First-principles data

According to r²SCAN+rVV10, Ti$_{2}$Ta$_{2}$NbWCo$_{2}$ [P$\bar{4}$m2] (2 + 2 superlattice) has a N(E) within ~0.4 eV of E$_{F}$ of 0.736 states/eV per atom.
At the PBEsol level, In$_{3}$GaTeSeS$_{2}$ [Pm] (2 + 2 superlattice) shows a cell volume per atom of 25.1 Å³/atom.
At the PBEsol level, V$_{2}$AlC MAX phase shows a N(E) within ~0.4 eV of E$_{F}$ of 0.543 states/eV per atom.
According to WC, intermetallic ScTiAu$_{2}$ [Pmm2] (1 + 1 superlattice) has a N(E) within ~0.4 eV of E$_{F}$ of 1.030 states/eV per atom, a spin polarization P close to the Fermi level of 16.57 % and a largest atomic spin magnetic moment of 0.462 Bohr magnetons.
According to PBEsol, intermetallic ZrPd$_{2}$Zn [P6$_{3}$/mmc] has a cell volume per atom of 16.6 Å³/atom.
According to r2SCAN, MgCN$_{2}$ [R$\bar{3}$m] has a CBM effective mass of 0.94 m_0.
According to PBEsol, lanthanum iridium nickel arsenide (La$_{2}$Ir$_{3}$NiAs$_{4}$) [P$\bar{4}$m2] has a cell volume per atom of 18.1 Å³/atom.
At the PBEsol level, indium nitride (In$_{2}$N) [P6$_{3}$mc] shows a cell volume per atom of 17.0 Å³/atom.
According to r2SCAN, HfZrB [P2/c] (2 + 2 superlattice) has a ΔH$_{f}$ of -0.51 eV atom⁻¹.
At the r2SCAN level, HfMn4Zn [F-43m] (remark: doubtful: a missing or small moment may come from starting with too little spin, or none) shows an arithmetic mean of the Voigt and Reuss shear moduli of 79.28 GPa, a VRH-averaged elastic modulus E of 212.3 GPa, an elastic modulus C$_{11}$ of 314.7 GPa, an elastic modulus C$_{12}$ of 171.5 GPa and an elastic modulus C$_{44}$ of 84.88 GPa.
At the MACE-MPA-0 (machine-learned potential) level, intermetallic Ni$_{2}$CuAuSn$_{8}$ [P4/mmm] (1 + 1 superlattice) shows a ΔH$_{f}$ of -0.10 eV atom⁻¹.
According to optB86b-vdW, cerium platinum silicide (CePtSi) [I4$_{1}$md] has a calculated band gap E$_{g}$ of 0.00 eV. Experimentally, it has a band gap of 0 eV (a metal, no gap).
At the HSE06 level, strontium carbide (SrC$_{2}$) [C2/m] shows a cell volume per atom of 19.4 Å³/atom. Experiment gives SrC2 (I4/mmm) a volume of 19.09 Å³/atom (diffraction).
According to LDA, Zr6Ge2N [P-31m] has a N(E) within ~0.4 eV of E$_{F}$ of 0.892 states/eV per atom.
According to r2SCAN, yttrium lutetium lanthanum oxide (YLuLa$_{6}$O$_{2}$) [Pmma] (2 + 2 superlattice) has a ΔH$_{f}$ of -1.24 eV atom⁻¹.
At the HSE06 level, sodium calcium chloride (NaCaCl$_{3}$) [R3c] shows a hole effective mass (harmonic mean over directions) of 1.418 m_0.
At the r2SCAN level, La$_{2}$Ni$_{2}$Sn$_{2}$SiGe [Amm2] (1 + 1 superlattice) shows a mass density of 7.191 g/cm3, a mean distance to the closest neighbouring atom of 2.627 Å, a unit-cell edge length a of 4.390 Å, a unit cell dimension b of 4.357 Å, a length of lattice vector c of 17.71 Å and an average nearest-neighbor distance around Si (CN = 4) of 2.406 Å.
At the PET-OMAD-S (machine-learned potential) level, Ba2Ca2SSeTe2 [P-1, triclinic] (m/n superlattice, m = 2, n = 2) shows a cell volume per atom of 32.1 Å³/atom.
According to SevenNet-0 (machine-learned potential), intermetallic MoWCr$_{10}$ [Pmmm] (1 + 1 superlattice) has a K$_{0}$ of 213 GPa.
According to HSE06, lanthanum silver gold oxide (La$_{2}$AgAuO$_{4}$) [P2] (2 + 2 superlattice) has an average nearest-neighbor distance around Au (CN = 2) of 2.041 Å and an average nearest-neighbor distance around Ag (CN = 2) of 2.125 Å.
According to r2SCAN, intermetallic W$_{2}$IrPt [Pmm2] (3 + 3 superlattice) has an average nearest-neighbor distance around Ir (CN = 12) of 2.769 Å.
At the HSE06 level, yttrium silver oxide (YAgO$_{2}$) [P6$_{3}$/mmc] shows a mass density of 5.760 g/cm3, a mean distance to the closest neighbouring atom of 2.114 Å, a unit-cell edge length a of 3.505 Å, a length of lattice vector c of 12.40 Å and an average nearest-neighbor distance around Ag (CN = 2) of 2.061 Å.
According to HSE06, Bi2O3 [P-3m1] has an arithmetic mean of the Voigt and Reuss shear moduli of 28.04 GPa, a VRH-averaged elastic modulus E of 78.52 GPa, an elastic modulus C$_{11}$ of 198.9 GPa, an elastic modulus C$_{12}$ of 124.9 GPa, an elastic modulus C$_{13}$ of 100.3 GPa and an elastic modulus C$_{33}$ of 152.1 GPa. In the lab, Bi2O3 (β (tetragonal)) shows a Young's modulus of 90 GPa (490 nm film on fused quartz, (021) oriented, nanoindentation).
According to PET-OMat-S (machine-learned potential), Zr$_{3}$SiB [Cmcm] has a K$_{0}$ of 128 GPa.